{"compound": "MoRu3", "space_group": "P6_3/mmc, no. 194", "method": "GGA-PBEsol", "atomic volume [Å^3/atom]": 14}
{"compound": "Cs2K3NaH4Br2", "space_group": "Amm2, no. 38", "method": "DFT-LDA", "atomic volume [Å^3/atom]": 29}
{"compound": "Ca3SnPb2Te6", "space_group": "C2/m, no. 12", "method": "r2SCANh+SOC", "atomic volume [Å^3/atom]": 33}
{"compound": "zinc-blende ZnSe", "method": "GGA-PBEsol", "atomic volume [Å^3/atom]": 22, "expt.": "volume = 22.55 Å³/atom (diffraction)"}
{"compound": "Pb3S2Cl2", "space_group": "C2/m, no. 12", "method": "r²SCAN", "atomic volume [Å^3/atom]": 32}
{"compound": "PbGe3C2", "space_group": "P3m1, no. 156", "system": "at 5 GPa", "method": "r2SCAN+SOC", "atomic volume [Å^3/atom]": 17}
{"compound": "Cd3Zn3S2Se4", "space_group": "P3m1, no. 156", "method": "Stillinger-Weber (force field)", "atomic volume [Å^3/atom]": 24}
{"compound": "Mg4ZnSe5", "space_group": "I-4m2, no. 119", "method": "r²SCAN", "atomic volume [Å^3/atom]": 26}
{"compound": "NbV5In2", "space_group": "I4/mmm, no. 139", "method": "r2SCAN-L", "atomic volume [Å^3/atom]": 16}
{"compound": "MgHfN2", "space_group": "I-42d", "method": "GGA-PBEsol", "atomic volume [Å^3/atom]": 14}
{"compound": "PtTe2", "space_group": "P-3m1", "method": "GGA-PBEsol", "atomic volume [Å^3/atom]": 24, "expt.": "volume = 24.43 Å³/atom (diffraction)"}
{"compound": "Ba4InGa5Si2", "space_group": "Imm2", "method": "HSE", "atomic volume [Å^3/atom]": 29}
{"compound": "MgLa2ZrO6", "space_group": "R3, no. 146", "method": "GGA-PBEsol", "atomic volume [Å^3/atom]": 13}
{"compound": "CaOBr", "space_group": "C2/m", "method": "HSE06+D3(BJ)", "atomic volume [Å^3/atom]": 21}
{"compound": "B5N3P2", "space_group": "Imm2", "method": "PBEsol+SOC", "atomic volume [Å^3/atom]": 8}
{"compound": "Ca2SbAu", "space_group": "I4/mmm", "method": "HSE", "atomic volume [Å^3/atom]": 27}